formula  space group  case  theory  remark  result  measured
K2PtCl6-type TiRb2Cl6  -  -  HSE06  -  calculated minimum direct band gap 3.554 eV  -
AgCrSe2  R3m  spins alternating (10-10) planes  HSE03  -  total magnetic moment per atom 0.00 μB per atom  AgCrSe2 (hexagonal delafossite-type, polar R3m): saturation moment per atom 0.7 μB (single crystal, in a saturating field, pulsed-field magnetization)
Sn2SbS2Cl3  Cmc2_1, No. 36  -  rev-vdW-DF2  -  mh* (harmonic average over directions) 1.918 m₀  -
SrMgTi2O6 (strontium magnesium titanium oxide)  I4mm, No. 107  -  SevenNet-0 (machine-learned potential)  -  wavenumber of the lowest-lying optical phonon at the Brillouin zone centre (negative if imaginary) -82.57 cm^-1  -
CuInSn2P4 (copper indium tin phosphide)  I-4, No. 82  -1.2% uniaxial strain parallel to [001]  PBEsol  -  mean atomic volume 23.0 Å³ per atom  -
gamma-P3N5  Imm2, No. 44  external pressure of 2 GPa  PBEsol  -  mean atomic volume 9.2 Å³ per atom  P3N5 (Imm2) at ambient pressure: volume 9.25 Å³/atom (diffraction)
rhombohedral TaBiBa2O6  -  -3% (0001) biaxial strain, out-of-plane dimension fixed  PBE  -  mh* (harmonic average over directions) 0.392 m₀; mean in-plane stress σ∥ (positive = tensile) -10.51 GPa  -
SnGeO4  Cmmm  +0.8% uniaxial strain along [100]  PBE  -  mean atomic volume 11.2 Å³ per atom  -
TiPBr  -  2D slab, +3% in-plane uniaxial strain perpendicular to the shortest lattice vector  PBEsol  -  electron work function 5.43 eV  -
ZrSi2O6  C222  at 1.5 GPa  LDA  -  calculated minimum direct band gap 5.091 eV  -
Ta2NbC3 (tantalum niobium carbide)  I4/mmm, No. 139  -  PBE  without LO-TO splitting  highest-frequency Γ mode without LO–TO splitting 613 cm^-1  -
intermetallic Be2MnCo  Fm-3m, No. 225  -  LDA  doubtful  wavenumber of the lowest-lying optical phonon at the Brillouin zone centre (negative if imaginary) 258.5 cm^-1  -
CrWS2Se2  P3m1, No. 156  (0001)-plane biaxial strain: -2%  HSE06  -  calculated minimum direct band gap 1.168 eV  -
SiGe  P6_3/mmc, No. 194  -  GFN1-xTB (tight binding)  -  compression modulus 105 GPa  -
CoNiSi4 (cobalt nickel silicide)  R-3m, No. 166  -  r²SCAN+rVV10  -  density of states within about 0.4 eV of the Fermi energy 0.175 states/eV per atom  -
hexagonal close-packed Ni  -  (11-20)-plane biaxial strain: -1.6%  CHGNet 0.3.0 (machine-learned potential)  -  E(ε) − E(0) 5.505 meV atom⁻¹; mean in-plane stress σ∥ (positive = tensile) -4.585 GPa  -